compound, symmetry, system, theory, result, experimental value
1T-TiS2, P-3m1, +1% biaxial strain in the (0001) plane, LDA, volume 18 Å³/atom, unstrained TiS2 (P-3m1): volume = 18.96 Å³/atom (diffraction)
Li3Bi, P63/mmc, -, vdW-DF2, calculated direct band gap 0.954 eV, -
Nb2SiC, P4/mmm, +2% biaxial strain in the (001) plane, PBE, unit-cell parameter a 3.489 Å; lattice constant c 4.814 Å; volumetric mass density 6.402 g cm⁻³; nearest-neighbor distance averaged over all atoms 2.407 Å; shortest Nb–neighbor distance in the first coordination shell 2.407 Å; longest Nb–neighbour distance in the first coordination sphere 2.467 Å, -
In2GaP3, Imm2, -0.8% uniaxial strain along [001], PBEsol, frequency of the lowest Γ-point optical mode (negative values denote imaginary frequencies) 67.31 cm-1, -
KLuHf2O6, Pmm2, -, PBEsol, heat of formation -3.3 eV per atom, -
K2PbHfO4, P-3m1, -, MACE-MPA-0 (machine-learned potential), frequency of the lowest Γ-point optical mode (negative values denote imaginary frequencies) -78.87 cm-1, -
GeSi2O6, C2, +1.6% biaxial strain in the (100) plane, rigid-ion Morse (force field), volume 14 Å³/atom, -
TiSnSi2O8, Immm, -, PBE+U, volume 10 Å³/atom, -